Simulation summary

compound  symmetry  case  method  remark  result  experiment
double perovskite NiMnIn2O6  -  -  vdW-DF2  -  largest local magnetic moment (spin contribution) 2.768 μ_B  ordered moment 3 μB (for Mn, 1.5 K, neutron powder diffraction)
In2SSe2  C2/m  -  r2SCAN+rVV10  -  formation enthalpy -0.7 eV/atom  -
(110) InZnBa2 surface  #225  8.7 Å film  PET-MAD-S 1.6 (machine-learned potential)  -  surface energy σ 0.5 J/m^2  -
ZrBa2S2Te2  #139  -  MS1  -  computed largest gap near E_F 0.279 eV; computed E_LUMO − E_HOMO 0.279 eV  -
ScY3O6  #36  neutral missing scandium atom (v_Sc), 40-atom cell  r2SCAN  -  total spin moment per cell 3 μ_B; largest local magnetic moment (spin contribution) 0.766 μ_B  -
(11-20) Al3B2As5 surface  #160  3.7 Å film  HSE06  -  computed VBM–CBM gap 1.8 eV  -
Be3N2  -  (10-10)-oriented slab, about 7 Å thick, with Zn for the outermost Be  PBEsol  -  ionisation energy 4.4 eV  -
La2InBi5  Cmmm  Pb substituting for In, 1 in 4  BEEF-vdW  -  density of electronic states g(E) within roughly 0.4 eV on either side of the Fermi level 0.619 states/eV per atom  -
ZnCaF5  #15  substitutional aluminum impurity at the zinc site (Al_Zn), 1 in 4  HSEsol  -  density of electronic states g(E) within roughly 0.4 eV on either side of the Fermi level 0.255 states/eV per atom  -
Hf2Si  #140  substitutional cadmium impurity at the silicon site (Cd_Si), 12.5% Cd  N12  -  density of electronic states g(E) within roughly 0.4 eV on either side of the Fermi level 0.643 states/eV per atom  -
BiSbOS2  #129  substitutional phosphorus impurity at the sulfur site (P_S) (1-fold site), 25% P  rVV10  doubtful: the moment doesn't fit the electron count, so bands are partly filled on this k-mesh  total spin moment per cell 0.836 μ_B; largest local magnetic moment (spin contribution) 0.384 μ_B  -
CuSr2O2ClI  #107  neutral copper on the strontium site (Cu_Sr) (site 2 of 2), 35-atom cell  PBEsol  -  density of electronic states g(E) within roughly 0.4 eV on either side of the Fermi level 0.197 states/eV per atom  -
AgNbTaF12  #1  -  LDA  -  computed VBM–CBM gap 0.0 eV  -
K2NiF4-type SnBa2O4  -  -  HSE06  -  computed largest gap near E_F 4.370 eV; computed E_LUMO − E_HOMO 4.370 eV  -
(11-20) AgAu2RhSc4 surface  #166  4.7 Å film  PBEsol  -  density of electronic states g(E) within roughly 0.2 eV on either side of the Fermi level 0.919 states/eV per atom  -
Zn2AuLaSi  #44  -  SevenNet-0 (machine-learned potential)  -  Hill-averaged shear modulus G_H 19.06 GPa; modulus of elasticity (Hill average) 53.28 GPa; Voigt-Reuss-Hill Poisson ratio ν_VRH 0.398; isotropic aggregate V_P 3.668 km s⁻¹; S-wave velocity of the polycrystalline material 1.510 km s⁻¹; Debye temperature derived from elastic moduli 188.5 K  -
ZrLi2Na2O4  #12  neutral lithium self-interstitial (Li_i), 27-atom cell  r2SCAN  -  largest host-atom relaxation distance 0.500 Å  -
(10-10) SrBa surface  #164  3.7 Å film  WC  doubtful: it includes the strain energy of another functional's geometry  surface energy σ 0.4 J/m^2  -
Pd9Nb2Y  #123  substitutional tantalum impurity at the niobium site (Ta_Nb), 1 in 8  r2SCAN  -  density of electronic states g(E) within roughly 0.4 eV on either side of the Fermi level 0.857 states/eV per atom  -
ZrHfCl4  #6  -  HSE06+D3(BJ)  doubtful: it includes the strain energy of another functional's geometry  energy relative to the composition-weighted average of ZrCl2 and HfCl2 in their Fmm2 forms -1.128 meV per atom  -
rhombohedral InSe  -  substitutional palladium impurity at the selenium site (Pd_Se) (site 1 of 2), 25% Pd  DD-r2SCANH  -  computed largest gap near E_F 0.548 eV; computed E_LUMO − E_HOMO 0.548 eV  undoped InSe (rhombohedral, R3m): band gap 1.32 eV (indirect)
gamma-GaSe  R3m  Fe substituting for Se (site 2 of 2), 1 in 14  rVV10  doubtful: the moment doesn't fit the electron count, so bands are partly filled on this k-mesh  total spin moment per cell 2.598 μ_B; largest local magnetic moment (spin contribution) 2.703 μ_B  -
ZrHfSr2O6  #87  -  WC  doubtful: it includes the strain energy of another functional's geometry  energy relative to the composition-weighted average of SrHfO3 and SrZrO3 in their I4/mcm forms -0.106 meV per atom  -
(11-20) Zn2CdS3 surface  #160  5.8 Å film  HISS  -  conduction band minimum below the vacuum level 3.3 eV  -
Pb4SSe3  P21/m  neutral S vacancy, 32-atom cell, from the pure elements  PBEsol  -  formation enthalpy 2.2 eV  -
ZrAg2K2Te4  #5  neutral missing potassium atom (v_K), 36-atom cell  r2SCAN  -  computed largest gap near E_F 1.630 eV; computed E_LUMO − E_HOMO 0.000 eV  -
Fe3B7O13Cl  R3c  -  r2SCAN  -  largest local magnetic moment (spin contribution) 3.503 μ_B  -
(111) Fe3As surface  #221  4.1 Å film  PBEsol  -  vacuum work function 4.6 eV  -
ZrYP2  #166  neutral phosphorus self-interstitial (P_i), 28-atom cell, from the pure elements  LDA  doubtful: it includes the strain energy of another functional's geometry  formation enthalpy 2.6 eV  -
(100) Ag2MgSiS4 surface  #121  5.5 Å film  LDA  doubtful: it includes the strain energy of another functional's geometry  surface energy σ 0.5 J/m^2  -
MoW2TaP4  #187  -  PBEsol  without LO-TO splitting  maximum zone-center phonon frequency (no LO-TO splitting) 448 cm⁻¹  -
MgHgS2  -  (010) film, about 9 Å thick (on the ordered crystal's own axes), with Pb for the outermost Hg  PBEsol  -  average nearest-neighbour interatomic distance 2.422 Å; thickness d from the bottommost to the topmost atom 9.891 Å; first-neighbor distance from a substitutional site to the film's host atoms 2.642 Å  -